When YAlO3 (Pnma) is measured, the density is 5.37 g/cm³ (perovskite, single crystal) and a = 5.329, b = 7.37, c = 5.178 Å (single crystal, single-crystal X-ray diffraction, on the paper's own axes). With HSE06, we obtain for YAlO3 in Pnma a calculated density of 5.373 g/cc, a mean nearest-neighbour distance of 1.970 Å, a length of lattice vector a of 5.328 Å, a lattice parameter b of 7.360 Å, a cell length c of 5.166 Å and a mean nearest-neighbour (NN) distance of aluminum for a coordination number of 6 of 1.908 Å.